Computed values

1. Tl3SbTeS2 (space group Cm), (22-1) surface: HSE06, with the vacuum from r2SCAN+rVV10 IP_HSE06 4.37 eV, electron affinity χ of the lowest-energy surface calculated with HSE06 3.79 eV
2. CdPbSb2As4P8 (space group Pnma): HSE06 calculated bandgap energy 1.00 eV
3. K₄In₂O₃ (space group C2/m): HSE06 calculated bandgap energy 1.19 eV
4. Si: the Si(001) surface with 3 Al and 1 O added, structure 2afd05: PBEsol relative energy (starting structure = 0) 0.03 eV
5. Sr₂ThC₆ (space group P1̄), (11̄2)-oriented surface: r2SCAN+rVV10 work function Φ 2.20 eV
6. Ni2MnAl (space group Fm-3m), (210) surface: learned potential, on a structure that it relaxed and DFT didn't adsorption energy of atomic hydrogen with the structure optimized and evaluated by a machine-learning potential -0.71 eV
7. AgNbO(SeO3)2 (space group Cmcm): HSE06+D3 calculated bandgap energy 3.09 eV; vs experimental value: band gap 3.12 eV (powder, 295 K, diffuse reflectance)
8. SiC: 4H-SiC with 2 C and 3 O added, in charge state −1, structure cd4cda: PBEsol relative energy (starting structure = 0) -4.22 eV
9. Cs3ScICl5 (space group Cc): r2SCAN+rVV10 enthalpy of formation -2.34 eV atom⁻¹
10. SnS, doped with 10^18.35 cm⁻³ Na, grown at 250 °C with anion share 1 and 10^−2 bar of hydrogen, annealed at 250 °C: HSE (33% exact exchange) defect energies in mass action (remark: hydrogen from H2 or its compound with the anion, whichever gives it the lower chemical potential) log10 p (cm^-3) 18.36, supersaturation (μ − μ_sat) -0.0805 eV
11. K₂PtCl₄ (space group P4/mmm): r2SCAN+rVV10 enthalpy of formation -1.61 eV atom⁻¹; vs experimental value: formation enthalpy -1054 kJ/mol (298.15 K, National Bureau of Standards selected thermochemical value)
12. Hf₄MoC₃N₂ (space group R3̄m): r2SCAN atomic volume 11.7 Å³ per atom
13. YZnAs2 (space group P4/nmm): r2SCAN enthalpy of formation -0.80 eV atom⁻¹
14. NaAcPo₂ (space group R3̄m): r2SCAN+rVV10 mass density 7.21 g cm⁻³, decomposition energy ΔEd (compound minus competing phases) -20 meV per atom, cohesive energy (E_coh) 3.86 eV atom⁻¹
15. SH/Si(111): LDA E_grafting -0.593 eV per site
16. Ag₂PdO₂ (space group Immm), (013)-oriented surface: r2SCAN+rVV10 specific surface energy 1.05 J m⁻²
17. L21 YPd₂In: r2SCAN mass density 8.98 g cm⁻³, decomposition energy ΔEd (compound minus competing phases) 12 meV per atom, cohesive energy (E_coh) 4.55 eV atom⁻¹, DOS(EF) 0.47 per eV per atom
18. +0.5% strained F-Si(O)(O)-O-Si-CH₃ dimer: PBE destabilization energy from strain and crowding 0.43 eV per dimer, ionization potential 5.07 eV
19. Dy₃ScV₄O₁₆ (space group P4̄m2): PBEsol (remark: 4f moments left out) magnetization M 0.00 μB per atom
20. Pt–Ge(110) contact with 3 ML of ZnSe inserted at the interface: r2SCAN electron barrier height 0.696 eV
21. CuIn5S8 (space group F-43m): r2SCAN+rVV10 magnetization M 0.00 μB per atom
22. C in a 700 nm thick Ga₂₁In₁₅N₃₆ layer doped to 1 × 10¹⁷ cm⁻³: drift-diffusion with HSE06 capture coefficients and PBE+U band edges corrected to HSE06 open-circuit voltage Voc 1.37 V
23. LaSI (space group Pbca), (100)-oriented surface: r2SCAN+rVV10 specific surface energy 0.36 J m⁻²
24. GdNiIn (space group P6̄2m): r2SCAN mass density 8.98 g cm⁻³, decomposition energy ΔEd (compound minus competing phases) -4 meV per atom, cohesive energy (E_coh) 4.20 eV atom⁻¹, DOS(EF) 0.61 per eV per atom
25. K2HfCl6 (space group I4/m), S on Cl's site: r2SCAN+rVV10, against HSE06's band edges position of the defect's donor level below E_CBM 3.53 eV, acceptor ionisation energy (EA − EV) 2.43 eV, trap depth of the deepest defect level, relative to the nearest band edge 2.43 eV
26. B2 TiRe: PBE calculated bandgap energy 0.00 eV
27. La₃Pd₄ (space group R3̄): r2SCAN+rVV10 magnetization M 0.00 μB per atom
28. tetragonal BaCoS₂: r2SCAN+rVV10 atomic volume 22.1 Å³ per atom; vs experimental value: volume 23.32 Å³/atom (diffraction)
29. K₂SnWO₆ (space group Fm3̄m): r2SCAN enthalpy of formation -2.18 eV atom⁻¹
30. SrCa₃O₄ (space group Cmmm): evGW0 from r2SCAN evGW0 direct band gap 6.50 eV
31. Ti₂Cd₂N (space group P3̄m1): r2SCAN atomic volume 15.5 Å³ per atom
32. Cu₄TiSe₄ (space group P4̄3m): r2SCAN mass density 5.80 g cm⁻³, decomposition energy ΔEd (compound minus competing phases) 6 meV per atom, cohesive energy (E_coh) 3.95 eV atom⁻¹